TiVGe4 [F222] was studied in DFT (PBEsol), where its cell length a equals 4.900 Å, its lattice parameter b equals 8.413 Å, its lattice constant c equals 8.643 Å, its theoretical density equals 7.259 g/cc, its mean nearest-neighbour distance equals 2.580 Å and its separation of the closest pair of atoms equals 2.578 Å.
The (001) facet of orthorhombic monostrontium ruthenate (8.3 Å film) was studied in DFT (PBE), where its calculated bandgap equals 0.00 eV. When bulk SrRuO3 (Pnma) is measured, the band gap is 0 eV (a metal, no gap).
Ta substituting for W (next to 6 Se) in W2Se3Te [P3m1] (1 in 8) was studied in PBE+D3(BJ), where its cell length a equals 3.352 Å, its lattice constant c equals 12.88 Å, its average distance from the dopant site to its 6 nearest neighbors equals 2.572 Å and its change in cell volume per atom equals 0.485 %.
Within DFT (PBEsol), orthorhombic Fe3Co3IrIn [Pmmm] is found to have a volume per atom of 12.5 Å^3/atom.